First-principles data

compound; symmetry; case; expt.; theory; result
trigonal SrZn₄O₅; P3m1, no. 156; -; -; DFT (r2SCAN); electronic part of the relative permittivity at the r²SCAN level 4.29
γ-SeO2; Pmc21; -; -; r2SCAN+rVV10; bulk modulus B0 31 GPa
MgIn2Ge2; P4/mbm; (001) surface; -; r2SCAN+rVV10; surface formation energy 0.58 J/m2
Rh2(SO4)3; R-3; -; -; hybrid DFT (HSE06); volume 12.5 Å³/atom
tetragonal Ho₅CuS₄; I4/m, no. 87; (100) surface plane; -; DFT (r2SCAN); surface formation energy 1.08 J/m2
ilmenite-type lithium metaarsenate; -; -; -; Boltzmann equation in r2SCAN; "coherence fraction κC/(κP + κC) at 300 K from r2SCAN BTE calculations 1.95 %; ratio of largest to smallest principal lattice thermal conductivity at 300 K from the phonon Boltzmann equation at the r²SCAN level 3.91; lowest principal lattice thermal conductivity at 300 K from the phonon Boltzmann equation with r2SCAN force constants 7.30 W m⁻¹ K⁻¹; mean ratio of phonon line width to phonon frequency at 300 K (DFT-BTE, r2SCAN) 1.50 %; lattice thermal conductivity (κxx + κyy + κzz)/3 at 300 K in r2SCAN 21.47 W m⁻¹ K⁻¹"
double perovskite Sr₂InTaO₆; -; -; band gap 3.84 eV (powder, diffuse reflectance); hybrid DFT (HSE06); theoretical VBM–CBM gap 5.88 eV
rock-salt scandium monosulfide; Fm3̄m, no. 225; -; -; DFT (r2SCAN); "current spin polarisation (positive for majority spin) 0.00 %; ωp,min over all directions 6.71 eV; largest principal plasma frequency 6.71 eV; resistivity scaling figure of merit ρ0 × λ 8.6 10⁻¹⁶ Ω m²; ρλ along the best axis 8.6 10⁻¹⁶ Ω m²; (ρλ)_max (worst axis) 8.6 10⁻¹⁶ Ω m²"